Computed values

[DFT (r2SCAN)] ZnSiN₂ in R3m, at a pressure of 10 GPa: lattice parameter along the a axis = 3.007 Å, c-axis lattice parameter = 15.32 Å, volumetric mass density = 5.045 g/cm3, mean distance to the closest neighbouring atom = 1.754 Å, shortest N–X distance (X in the first shell) = 1.629 Å, maximum first-shell bond length around nitrogen = 2.047 Å
[DFT (r2SCAN)] MgRuO₄ in Pnc2, biaxially strained by -0.8% in the (001) plane: lattice parameter along the a axis = 4.989 Å, b-axis length = 4.459 Å, c-axis lattice parameter = 5.666 Å, volumetric mass density = 4.989 g/cm3, mean distance to the closest neighbouring atom = 1.867 Å, shortest Mg–X distance (X in the first shell) = 2.040 Å
[DFT (r2SCAN)] Al₅P₃As₂ in Imm2, at a pressure of 1 GPa: lattice parameter along the a axis = 3.913 Å, b-axis length = 19.55 Å, c-axis lattice parameter = 5.529 Å, volumetric mass density = 2.965 g/cm3, mean distance to the closest neighbouring atom = 2.378 Å, shortest As–X distance (X in the first shell) = 2.429 Å
[DFT (r2SCAN)] beta-Ge3N4 in P63/m, at 10 GPa: lattice parameter along the a axis = 7.914 Å, c-axis lattice parameter = 3.039 Å, volumetric mass density = 5.519 g/cm3, mean distance to the closest neighbouring atom = 1.808 Å, shortest N–X distance (X in the first shell) = 1.806 Å, maximum first-shell bond length around nitrogen = 1.820 Å [measured: Ge3N4 (P63/m) at ambient pressure: a = 8.038, c = 3.074 Å (powder); Ge3N4 (rhombohedral, R-3) at ambient pressure: density = 5.25 g/cm³ (pycnometry)]
[r2SCAN+D3(BJ)] SnPtS₄ in P-3m1, +4.5% uniaxial strain parallel to [1-100]: lattice parameter along the a axis = 3.712 Å, c-axis lattice parameter = 10.88 Å, volumetric mass density = 5.814 g/cm3, mean distance to the closest neighbouring atom = 2.476 Å, shortest Pt–X distance (X in the first shell) = 2.403 Å, maximum first-shell bond length around platinum = 2.441 Å
[DFT (r2SCAN)] CuGePS in R3m: lattice parameter along the a axis = 3.747 Å, c-axis lattice parameter = 18.46 Å, volumetric mass density = 4.420 g/cm3, mean distance to the closest neighbouring atom = 2.215 Å, shortest Cu–X distance (X in the first shell) = 2.219 Å, maximum first-shell bond length around copper = 2.284 Å
[DFT (r2SCAN)] L12-ordered Au₃Cu, -1.5% uniaxial strain parallel to [111]: lattice parameter along the a axis = 4.008 Å, volumetric mass density = 16.89 g/cm3, mean distance to the closest neighbouring atom = 2.814 Å, shortest Au–X distance (X in the first shell) = 2.814 Å, maximum first-shell bond length around gold = 2.854 Å, mean ε_trans = 0.622 % [measured: unstrained Au3Cu (cP4, Pm-3m): a = 3.985 Å]
[DFT (r2SCAN)] GeSe₂O₆ in P2₁/c, biaxially strained by +1% in the (100) plane: lattice parameter along the a axis = 5.065 Å, b-axis length = 6.948 Å, c-axis lattice parameter = 8.919 Å, volumetric mass density = 4.188 g/cm3, mean distance to the closest neighbouring atom = 1.735 Å, shortest O–X distance (X in the first shell) = 1.710 Å [measured: unstrained GeSe2O6 (α, monoclinic, P21/c): density = 4.336 g/cm³ (single crystal, X-ray density from lattice parameters)]